Simulation summary

Formula	Symmetry	System	Functional	Remark	Result	expt.
LiLaAg2	P4/mmm	-	GGA-PBE	-	min. optical phonon freq. at Γ (imag. as negative) -39.01 1/cm	-
Ag1 F2 H1	#166	-	PET-MAD-S 1.6+D3(BJ) (machine-learned potential)	-	min. optical phonon freq. at Γ (imag. as negative) 109.7 1/cm	-
Fe1 Mn3 P4	#6	-	GGA-PBE	-	density of states within about 0.2 eV of the Fermi energy 0.605 states/eV per atom; spin polarization around the Fermi energy -51.89 %; largest single-site spin moment (m_max) 1.494 Bohr magnetons	-
B2 Co1 Fe2 Ni1	#28	-	r2SCAN+rVV10	-	net spin moment 1.03 μB/atom	-
ordered FeSe₀.₅Te₀.₅	#129	+2% [110] uniaxial strain	PBE+D3(BJ)	-	net spin moment 0.93 μB/atom	-
ordered PtGe₀.₅Si₀.₅	#26	-	MACE-MPA-0 (machine-learned potential)	without LO-TO splitting	highest Γ-point phonon frequency 358 1/cm	-
W3PtS2Se6	P3m1	-	PBE+D3(BJ)	-	length of lattice vector a 3.263 Å; unit-cell edge length c 25.19 Å; density 9.186 g cm⁻³; mean nearest-neighbor separation 2.502 Å; shortest center-to-vertex distance in the Pt coordination polyhedron 2.549 Å; d_max from Pt to its first coordination shell 2.559 Å	-
ordered InSe₀.₇₅S₀.₂₅	#156	-	PBE0@PBE	-	theoretical band-gap energy 1.75 eV	-
C2 Si1 Ti1	#186	-	MACE-MPA-0 (machine-learned potential)	without LO-TO splitting	highest Γ-point phonon frequency 679 1/cm	-
Bi4 I1 N1 O4	#12	-	HSE06@PBE	-	theoretical band-gap energy 1.05 eV	-
defect chalcopyrite CdGa₂Se₄	-	(001)-plane biaxial strain: +3%	r²SCAN	-	length of lattice vector a 5.988 Å; unit-cell edge length c 10.42 Å; density 5.046 g cm⁻³; mean nearest-neighbor separation 2.461 Å; shortest center-to-vertex distance in the Ga coordination polyhedron 2.422 Å; d_max from Ga to its first coordination shell 2.429 Å	unstrained CdGa2Se4 (I-4): a = 5.743, c = 10.756 Å (structure refinement); unstrained CdGa2Se4 (defect chalcopyrite, I-4): density 5.32 g/cm³
delta-Ni₂Si	-	+3% [100] uniaxial strain, lateral dimensions fixed	GGA-PBEsol	-	density of states within about 0.4 eV of the Fermi energy 0.410 states/eV per atom; strain-induced change in total energy 6.874 meV/atom; uniaxial normal stress (compression negative) 6.387 GPa	-
Al3P2As	P3m1	-1.5% uniaxial strain along [1-100]	GFN1-xTB (tight binding)	-	strain-induced change in total energy 1.421 meV/atom; uniaxial normal stress (compression negative) -1.412 GPa	-
M'-type YTaO₄	-	-	r²SCAN	-	V/N 12.3 Å^3/atom	volume 12.22 Å³/atom (diffraction)
wurtzite MgO	#186	-1.6% [1-100] uniaxial strain	PBE0@PBE	-	theoretical direct band gap 5.870 eV	unstrained MgO (rock-salt, Fm-3m): band gap 7.8 eV (approximate)
TaMoS2Se2	P3m1	-	SCAN	-	electronic DOS g(EF) 0.469 states/eV per atom	-
ordered BeSe₀.₇₅S₀.₂₅	#215	(111)-plane biaxial strain: -2%	GFN1-xTB (tight binding)	-	strain-induced change in total energy 10.10 meV/atom; mean biaxial stress (tension positive) -5.147 GPa	-
Co2 Mn1 O5	#15	-	PBE+U	-	V/N 10.1 Å^3/atom	-
HfSSe	P3m1	+2% uniaxial strain along [11-20]	PBE+D3(BJ)	-	theoretical band-gap energy 0.56 eV	-
InAl2N3	P3m1	-3% uniaxial strain along [1-100]	GGA-PBEsol	-	strain-induced change in total energy 8.094 meV/atom; uniaxial normal stress (compression negative) -6.930 GPa	-
Hf1 O2	#137	-	GGA-PBE	doubtful: it includes the strain energy of another functional's geometry	heat of formation -3.56 eV atom⁻¹	Hf1 O2 (phase not stated): formation enthalpy -271.5 kcal/mol (298 K)
ordered Hf₀.₆Zr₀.₄S₂	#12	+1% [010] uniaxial strain	PBE+D3(BJ)	-	d_max from Zr to its first coordination shell 2.561 Å; mean transverse strain ε_trans -0.177 %	-
ordered Zn₀.₅Cd₀.₅Te	#115	(001)-plane biaxial strain: +1.2%	r²SCAN	-	V/N 31.8 Å^3/atom	-
Cu1 Ge1 S1 Se1	#31	-	rev-vdW-DF2	-	V/N 21.3 Å^3/atom	-
N4 Nb2 Ta1 Zr1	#156	(0001)-plane biaxial strain: -1.2%	r²SCAN	-	length of lattice vector a 2.973 Å; unit-cell edge length c 11.24 Å; density 9.924 g cm⁻³; mean nearest-neighbor separation 2.199 Å; shortest center-to-vertex distance in the N coordination polyhedron 2.172 Å; d_max from N to its first coordination shell 2.271 Å	-
Ag1 Al2 Ni1	#160	under biaxial strain of +3% in the (0001) plane, other dimensions fixed	GGA-PBE	doubtful	strain-induced change in total energy 17.41 meV/atom	-
Al2 Mo3 Nb3	#155	(0001)-plane biaxial strain: +2%	PET-OMat-S (machine-learned potential)	-	strain-induced change in total energy 9.491 meV/atom; mean biaxial stress (tension positive) 4.522 GPa	-
ordered Sn₀.₅Ge₀.₂₅Si₀.₂₅	#160	-	LDA	-	heat of formation 0.17 eV atom⁻¹	-
Ga1 O4 Tl1 Zn1	#160	-2% [11-20] uniaxial strain	HSE03	-	theoretical band-gap energy 1.53 eV	-
C1 S2 Sn2	#139	-	GGA-PBE	doubtful: it includes the strain energy of another functional's geometry	heat of formation 0.64 eV atom⁻¹	-
ordered Ga₀.₇₅Al₀.₂₅Sb	#25	-	GGA-PBEsol	-	length of lattice vector a 4.339 Å; cell parameter along the b axis 8.680 Å; unit-cell edge length c 6.106 Å; density 5.222 g cm⁻³; mean nearest-neighbor separation 2.649 Å; shortest center-to-vertex distance in the Sb coordination polyhedron 2.644 Å	-
N1 Ni4	#215	-	GGA-PBE	-	density of states within about 0.2 eV of the Fermi energy 0.932 states/eV per atom	-